Simulation summary

Q: What does HSE03 give for Ti₂VSn in P4/mmm?
A: The calculated band gap is 0.00 eV.

Task: estimate the PBEsol result for the (100) surface of Al2MnWO8 in Cmmm (9.3 Å film).
Answer: calculated band gap 0.00 eV

Q: What does r2SCAN give for a neutral Sc interstitial in Sc4SbTe3 in Cmmm (32-atom cell)?
A: The density of states within about 0.4 eV of the Fermi level is 0.681 states/eV per atom.

Q: What does HISS give for a (101̄0)-oriented film of HfNbCSn (approx. thickness 8 Å, Al instead of the outermost Sn)?
A: The calculated band gap is 0.00 eV.

Task: estimate the r2SCAN result for Ti substituting for Mn in MnCo2Ge in Fm-3m (1 in 8).
Answer: lattice constant a 5.702 Å, mean distance from the doped site to its 8 nearest neighbours 2.466 Å and change in volume per atom 0.868 %

Q: What does optPBE-vdW give for a neutral Al vacancy (site 4 of 4) in Ga₃Al₄P₆As in R3m (42-atom simulation cell, with respect to the elemental phases) (remark: doubtful: it includes the strain energy of another functional's geometry)?
A: The defect formation energy is 5.03 eV.

Q: What does HSE06 give for Pd incorporated on the Si sublattice in ilmenite-type MgSiO₃ (on 1 of 14 sublattice sites)?
A: The substitution energy is 7.83 eV.

Task: estimate the PBEsol result for CuAl2-type FeSn₂ (remark: not the ground state).
Answer: density of states within about 0.4 eV of the Fermi level 0.629 states/eV per atom, spin polarisation near the Fermi level -31.14 % and largest spin moment on one atom 1.587 μB
In the lab, FeSn2 (I4/mcm) shows an ordered moment of 1.7 μB (for Fe, at 5 K).

Q: What does HSE06+D3 give for LiH₃O₂ in C2/m?
A: The calculated widest gap near the Fermi level is 6.853 eV and the calculated gap between filled and empty levels is 6.853 eV.

Task: estimate the r2SCAN result for a neutral interstitial O atom in TiW in R3 (simulation box of 32 atoms).
Answer: largest shift of a host atom 0.260 Å

Q: What does TM give for CaAuAl₂ in Cmcm?
A: The density of states within about 0.2 eV of the Fermi level is 0.304 states/eV per atom.

Task: estimate the HSE06 result for C incorporated on the S sublattice (site 4 of 5) in ZnS in Cm (on 1 of 20 sublattice sites) (remark: doubtful: it includes the strain energy of another functional's geometry).
Answer: substitution energy 6.94 eV